Computed values

With r2SCAN+rVV10, we obtain for In6SnBr8 (R-3) a cell volume per atom of 34.8 Å3/atom.

Calculations on Cd2Mn3O8 (C2/m) with r²SCAN yield a cell volume per atom of 11.2 Å3/atom. As measured, it has a volume of 11.22 Å³/atom (diffraction).

With r2SCAN+rVV10, we obtain for Y3AlC (Pm-3m) a cell volume per atom of 23.2 Å3/atom.

Calculations on Cd4TeS3 (R3m) with HSE06+D3 yield a cell volume per atom of 26.5 Å3/atom.

Calculations on BaSr5O6 (C2/m) with r²SCAN yield a cell volume per atom of 17.9 Å3/atom.

With HSE06, we obtain for ZnAlON (Pmc21) a cell volume per atom of 11.1 Å3/atom.

With r²SCAN, we obtain for TiMo7 (P4/mmm) a cell volume per atom of 15.6 Å3/atom.

With r²SCAN, we obtain for Zr4CN (Imma) a cell volume per atom of 16.8 Å3/atom.

Calculations on MnFe2 (Cmcm) with r²SCAN yield a cell volume per atom of 12.8 Å3/atom.

With r²SCAN, we obtain for Ti4NbN5 (I4/m) a cell volume per atom of 9.8 Å3/atom.

With r²SCAN, we obtain for HoNbB4 (Pbam) a cell volume per atom of 10.9 Å3/atom.

Calculations on SrFe2AsP (I4mm) with r²SCAN yield a cell volume per atom of 18.9 Å3/atom.

With PBEsol, we obtain for LaNi2In2 (C2/m) a cell volume per atom of 19.9 Å3/atom.

Calculations on CrZrTe4 (P2/m) with r2SCAN+rVV10 yield a cell volume per atom of 28.6 Å3/atom.

Calculations on Pd4Au3 (Immm) with r²SCAN yield a cell volume per atom of 16.0 Å3/atom.

With r2SCAN+rVV10, we obtain for Mg2In6Sn (P-1) a cell volume per atom of 24.7 Å3/atom.

With r2SCAN+rVV10, we obtain for Ge3Te2Se (P3m1) a cell volume per atom of 25.7 Å3/atom.

With r2SCAN+rVV10, we obtain for Rb2Pb2Te3 (I213) a cell volume per atom of 38.7 Å3/atom.

With r2SCAN+rVV10, we obtain for ScAsS (P4/nmm) a cell volume per atom of 18.0 Å3/atom.

With r²SCAN, we obtain for Cu2InBS4 (I-42m) a cell volume per atom of 17.2 Å3/atom.

Calculations on Co7Si16Sb (Fm-3m) with r²SCAN yield a cell volume per atom of 13.4 Å3/atom.

Calculations on La3BiO7 (Cmcm) with r2SCAN+rVV10 yield a cell volume per atom of 15.8 Å3/atom.

With r2SCANh, we obtain for Ca8Ti8Te7SO48 (P312) a cell volume per atom of 12.5 Å3/atom.

Calculations on Ba24VMo7O48 (P1) with r²SCAN yield a cell volume per atom of 16.1 Å3/atom.

With r²SCAN, we obtain for Sc2MgN (R-3m) a cell volume per atom of 17.7 Å3/atom.

With HSE06, we obtain for wurtzite InP (P63mc) a cell volume per atom of 25.7 Å3/atom. Measurements on InP (F-43m) find a volume of 25.41 Å³/atom (diffraction).

Calculations on Sc2HfSe4 (Cmmm) with PBEsol yield a cell volume per atom of 21.5 Å3/atom.

With optB86b-vdW, we obtain for SrCu (P63/mmc) a cell volume per atom of 30.3 Å3/atom.

Calculations on Ca2CoMoO6 (P21/c) with r2SCAN+U yield a cell volume per atom of 11.6 Å3/atom.

With r²SCAN, we obtain for Sc3PbC (Pm-3m) a cell volume per atom of 18.8 Å3/atom.

With r²SCAN, we obtain for SrLaPtAs2 (C2/m) a cell volume per atom of 25.2 Å3/atom.

With r²SCAN, we obtain for La2Ir2Be (C2/c) a cell volume per atom of 20.9 Å3/atom.